Calculated properties

crystal	symmetry	method	volume [Å³/atom]	experiment
CuNbO3	C2/m	r2SCAN+rVV10	13.3	volume 13.54 Å³/atom (diffraction)
Ni2ZrO5	R-3m, rhombohedral	r2SCAN+U	11.9	-